DFT results

When Bi7O5F11 (C2) is measured, a = 13.524, b = 5.529, c = 9.189 Å (293 K, powder X-ray diffraction, on the paper's own axes).
Q: What does PBE give for Bi7O5F11 in C2?
A: The lattice constant a is 13.632 Å, the lattice constant b is 5.697 Å, the lattice constant c is 9.328 Å and the cell angle β is 95.96 degrees.

Experimentally, Rb2TeBr6 (Fm-3m) has a = 10.774 Å (synchrotron powder X-ray diffraction).
Task: estimate the r²SCAN+D3 result for vacancy-ordered double perovskite Rb₂TeBr₆ in Fm3̄m.
Answer: lattice constant a 10.741 Å

Q: What does LAK give for Na₂Be₄(B₂O₅)(BO₃)₂ in P1?
A: The lattice constant a is 8.854 Å, the lattice constant b is 12.727 Å, the lattice constant c is 15.247 Å, the cell angle α is 90.02 degrees, the cell angle β is 89.98 degrees and the cell angle γ is 69.55 degrees.

In the lab, La2ZrS5 (Pnma) shows a = 11.478, b = 8.201, c = 7.38 Å (100 K, diffraction, on the paper's own axes).
Q: What does RPBE give for La₂ZrS₅ in Pnma?
A: The lattice constant a is 11.806 Å, the lattice constant b is 8.235 Å and the lattice constant c is 7.545 Å.

Experiment gives Pb5(PO4)3Cl (P63/m) a = 10, c = 7.33 Å (pyromorphite).
Q: What does revPBE+D3 give for Pb₅(PO₄)₃Cl in P6₃/m?
A: The lattice constant a is 10.058 Å and the lattice constant c is 7.335 Å.

Experimentally, ZnSb2O6 (P42/mnm) has a = 4.67, c = 9.24 Å (ordoñezite).
Task: estimate the r2SCAN result for ZnSb2O6 in P42/mnm.
Answer: lattice constant a 4.688 Å and lattice constant c 9.306 Å

In the lab, CaB6 (Pm-3m) shows a = 4.145 Å (cubic).
Task: estimate the HSE06 result for CaB₆ in Pm3̄m.
Answer: lattice constant a 4.135 Å

In experiments on AgBiP2Se6 (R-3), a = 6.652, c = 39.615 Å (single crystal, 298 K, single-crystal X-ray diffraction).
Q: What does PBE give for AgBiP₂Se₆ in R3̄?
A: The lattice constant a is 6.751 Å and the lattice constant c is 45.170 Å.

Experimentally, Ca2AlNbO6 (P21/c) has a = 5.378, b = 5.416 Å (diffraction, on the paper's own axes).
Task: estimate the B3LYP result for Ca₂AlNbO₆ in P2₁/c.
Answer: lattice constant a 5.389 Å, lattice constant b 5.463 Å, lattice constant c 9.348 Å and cell angle β 125.07 degrees

In experiments on Cu6Sn5 (C2/c), a = 11.022, b = 7.282, c = 9.827 Å (on the paper's own axes).
Task: estimate the r²SCANh result for Cu₆Sn₅ in C2/c.
Answer: lattice constant a 10.989 Å, lattice constant b 7.244 Å, lattice constant c 9.823 Å and cell angle β 98.74 degrees

Experiment gives Cs2CrO4 (Pnma) a = 8.363, b = 6.226, c = 11.135 Å (diffraction, on the paper's own axes).
Q: What does r2SCAN give for Cs₂CrO₄ in Pnma?
A: The lattice constant a is 8.452 Å, the lattice constant b is 6.295 Å and the lattice constant c is 11.216 Å.

When Cs2AgBiCl6 (Fm-3m) is measured, a = 10.777 Å (double perovskite).
Task: estimate the revPBE result for cubic Cs₂AgBiCl₆.
Answer: lattice constant a 11.199 Å

When UAl3 (Pm-3m) is measured, a = 4.287 Å (cubic).
Q: What does revTPSS give for UAl₃ in Pm3̄m?
A: The lattice constant a is 4.239 Å.

In experiments on EuO (Fm-3m), a = 5.142 Å (NaCl type, 298 K).
Q: What does r²SCANh give for rock-salt EuO?
A: The lattice constant a is 5.080 Å.

Task: estimate the r²SCAN+D4 result for Tl₃CuNb₂Se₁₂ in P2₁/c.
Answer: lattice constant a 9.691 Å, lattice constant b 13.440 Å, lattice constant c 17.143 Å and cell angle β 118.20 degrees

In experiments on ZrSiS (P4/nmm), a = 3.546, c = 8.055 Å (tetragonal layered).
Q: What does RPBE give for ZrSiS in P4/nmm?
A: The lattice constant a is 3.573 Å and the lattice constant c is 8.215 Å.

When Co (P63/mmc) is measured, a = 2.51, c = 4.068 Å (hcp, 298 K).
Q: What does rVV10 give for hcp Co in P63/mmc?
A: The lattice constant a is 2.504 Å and the lattice constant c is 4.049 Å.

Experimentally, Cs2HgSn3Se8 (P212121) has a = 7.92, b = 12.666, c = 18.538 Å (293 K, diffraction, on the paper's own axes).
Q: What does revPBE give for Cs₂HgSn₃Se₈ in P2₁2₁2₁ (remark: it relaxed far from the starting structure)?
A: The lattice constant a is 8.358 Å, the lattice constant b is 15.017 Å and the lattice constant c is 19.449 Å.

Experiment gives V3Ir (Pm-3n) a = 4.785 Å (Cr3Si type).
Q: What does r2SCAN give for A15 V₃Ir in Pm3̄n?
A: The lattice constant a is 4.765 Å.

In experiments on YbP (Fm-3m), a = 5.554 Å (NaCl type).
Task: estimate the rVV10 result for YbP in Fm3̄m.
Answer: lattice constant a 5.641 Å

In the lab, Pb5S2I6 (C2/m) shows a = 14.338, b = 4.437, c = 14.552 Å (single crystal, single-crystal X-ray diffraction, on the paper's own axes).
Q: What does r²SCAN-L give for Pb₅S₂I₆ in C2/m?
A: The lattice constant a is 14.776 Å, the lattice constant b is 4.496 Å, the lattice constant c is 14.861 Å and the cell angle β is 98.51 degrees.

In the lab, As (R-3m) shows a = 3.76, c = 10.55 Å (α (A7), hexagonal axes).
Q: What does B3LYP give for gray As (remark: it relaxed far from the starting structure)?
A: The lattice constant a is 3.648 Å and the lattice constant c is 25.454 Å.

Measurements on MgSiP2 (I-42d) find a = 5.72, c = 10.12 Å (chalcopyrite, 298 K).
Task: estimate the HSE06 result for chalcopyrite MgSiP₂.
Answer: lattice constant a 5.716 Å and lattice constant c 10.157 Å

In the lab, GeSe (Pnma) shows a = 10.79, b = 3.82, c = 4.38 Å (diffraction, on the paper's own axes).
Q: What does B3LYP give for α-GeSe in Pnma (remark: it relaxed far from the starting structure)?
A: The lattice constant a is 12.608 Å, the lattice constant b is 3.839 Å and the lattice constant c is 5.010 Å.